Computed values

* SiGe (space group R-3m, no. 166): PET-OMat-S (machine-learned potential) (remark: without LO-TO splitting) top zone-centre optical mode 472 1/cm [expt.: Si0.5Ge0.5 (diamond-type random alloy, Fd-3m): highest zone-centre phonon 490 cm⁻¹ (film, 300 K, Raman scattering)]
* Cu3ZnSSe3 (space group Pm): PET-OMat-S (machine-learned potential) (remark: without LO-TO splitting) top zone-centre optical mode 294 1/cm
* TlGaSSe (space group P-6m2, no. 187): rVV10 (remark: without LO-TO splitting) top zone-centre optical mode 290 1/cm
* BaGa5 (space group P6/mmm, no. 191): MACE-MPA-0 (machine-learned potential) (remark: without LO-TO splitting) top zone-centre optical mode 145 1/cm